PBEsol+D3(BJ) run on Ag2BrCl3 (Pm, no. 6) finished: computed energy gap = 0.00 eV
r2SCAN run on Mg5ZnTe6 (P-31m, no. 162), +2% [0001] uniaxial strain finished: computed energy gap = 0.28 eV
evGW0@r2SCAN run on Sr2ZnO3 (Immm, no. 71) finished: computed energy gap = 4.06 eV
HSE06 run on TaW3Mo4 (Pmmm), +1.5% biaxial strain in the (100) plane finished: computed energy gap = 0.00 eV
vdW-DF-cx run on ScTi5Ru2Al4 (I4mm, no. 107) finished: computed energy gap = 0.00 eV
AM05+SOC run on Co2Al3 (P-3m1, no. 164) finished: computed energy gap = 0.00 eV
HSE06 run on Mg3Ti4Al (P4/mmm, no. 123) finished: computed energy gap = 0.00 eV
HSE06 run on Ca2RhNiZn (Imm2, no. 44), 6 GPa finished: computed energy gap = 0.00 eV
r2SCAN run on HfW2AlN4 (P3m1, no. 156), constrained to the NbW2AlN4 lattice finished: computed energy gap = 0.00 eV
HSE06 run on La2NiGa (Amm2, no. 38) finished: computed energy gap = 0.00 eV
AK13 run on Ga3P2Sb (Cm, no. 8) finished: computed energy gap = 0.72 eV; vs experiment: Ga3P2Sb (alloy, F-43m): band gap = 1.65 eV (film)
vdW-DF-C09 run on CsAuF6 (cesium hexafluoroaurate(V)) (R-3, no. 148), -2% isotropic strain within the (10-10) plane finished: computed energy gap = 1.81 eV
PBEsol run on LuCuSe2 (R-3m) finished: computed energy gap = 1.31 eV
LDA+U run on OsP4 (osmium tetraphosphide) (C2221, no. 20), constrained to the FeP4 lattice finished: computed energy gap = 0.44 eV; vs experiment: unstrained OsP4 (r, CdP4 type, P21/c): band gap = 0.4 eV (powder, 300 to 500 K, thermal gap, twice the resistivity activation energy, resistivity vs temperature)
HSE06 run on Mg2Si (dimagnesium silicide) (Fm-3m, no. 225), +3% biaxial strain parallel to (110), zero out-of-plane strain finished: computed energy gap = 0.46 eV; vs experiment: unstrained Mg2Si (antifluorite, Fm-3m): band gap = 0.77 eV (0 K)
r2SCAN run on W2Ru3Al (P4/mmm) finished: computed energy gap = 0.00 eV